Calculated properties

- SmLiS2 in R-3m: r²SCAN+rVV10 (remark: 4f levels left out) calculated least direct gap 3.00 eV
- RhKSeS in P3m1: GGA-PBE calculated least direct gap 1.09 eV
- HgK2O2 in I4/mmm: HSE calculated least direct gap 3.75 eV, density 4.74 g/cm³, energy above competing phases -228 meV/atom
- TaSrF7 in P21/m: HSE calculated least direct gap 7.98 eV
- HoOCl in P4/nmm: HSE (remark: 4f levels left out) calculated least direct gap 6.54 eV
- CdRb2GeO4 in I-4: HSE calculated least direct gap 4.07 eV
- SbOF in Pbcm: HSE calculated least direct gap 4.70 eV
- KSbS2 in C2/c: GGA-PBE calculated least direct gap 1.73 eV; vs experiment: band gap = 1.67 eV (polycrystal, 300 K, database entry flagged as not calculated)
- ZnIn2Se3S in Amm2: HSE calculated least direct gap 1.63 eV
- NbCo3O6 in R3: HSE calculated least direct gap 2.44 eV
- BeN3Br in P21/c: r²SCAN calculated least direct gap 4.50 eV
- BiTeI in P3m1: HSE06+D3 calculated least direct gap 1.56 eV, density 7.21 g/cm³, energy above competing phases -21 meV/atom; vs experiment: density = 6.91 g/cm³; BiTeI (P-3m1): band gap = 0.38 eV
- LiGe2N3 in Cmc21: HSE calculated least direct gap 4.38 eV; vs experiment: band gap = 4.16 eV
- RbAgSe in Cmcm: r²SCAN calculated least direct gap 2.43 eV
- PbSr3S4 in Pm-3m: HSE calculated least direct gap 1.95 eV, calculated band gap with spin-orbit coupling 0.79 eV
- Hg2Li2Te3 in Imm2: HSE calculated least direct gap 0.82 eV
- CaB2O4 in C2: r²SCAN calculated least direct gap 6.00 eV
- Li3Ge4Br11 in P-1: HSE calculated least direct gap 3.00 eV
- LaZnGaO4 in I-4: HSE calculated least direct gap 4.70 eV
- ZnAl2O4 spinel in Fd-3m: HSE calculated least direct gap 5.99 eV
- LuCuTe2 in P2/m: r²SCAN+rVV10 calculated least direct gap 0.79 eV
- PaLuRa2O6 in Fm-3m: HSE calculated least direct gap 5.43 eV
- AlIn2F9 in P321: HSE calculated least direct gap 7.12 eV
- SnOF2 in C2/c: HSE calculated least direct gap 3.98 eV